DFT results

Crystal, Symmetry, Case, Method, Result, expt.
rhombohedral Ag₂Cl₆Te, "R3̄, no. 148", "2D slab, 1L nanosheet", HSE06+D3(BJ), calculated minimum direct band gap 3.646 eV; directional harmonic mean hole mass ⟨1/mh*⟩⁻¹ 2.114 m_e, -
RhAl3S6, R-3, -, HSE06, calculated minimum direct band gap 2.221 eV; directional harmonic mean hole mass ⟨1/mh*⟩⁻¹ 0.639 m_e, -
tetragonal Cd₃Mg₂Te₅, "I4̄m2, no. 119", "(100) surface plane, film thickness 6.9 Å", HSE06, calculated minimum direct band gap 2.496 eV, "Cd0.6Mg0.4Te (alloy, F-43m): band gap 2.35 eV (film, 5 K)"
monoclinic CuGaOS, "P2₁/c, no. 14", "(001) surface plane, film thickness 14.7 Å", HSEsol, calculated minimum direct band gap 1.789 eV, -
monoclinic Ge₃SSeTe, "Cm, no. 8", "(010) surface plane, film thickness 5.9 Å", LDA, calculated minimum direct band gap 0.748 eV, -
Cd2Zn3S2Se3, R3m, -, HSE06, calculated minimum direct band gap 1.744 eV, -
tetragonal lithium oxide (Li₂O), "P4₂/mnm, no. 136", "(001) surface plane, film thickness 4.6 Å", HSE06, calculated minimum direct band gap 4.093 eV, -
orthorhombic CaLiSb, "Pnma, no. 62", "(001) surface plane, film thickness 4.1 Å", HSE12, calculated minimum direct band gap 1.887 eV, -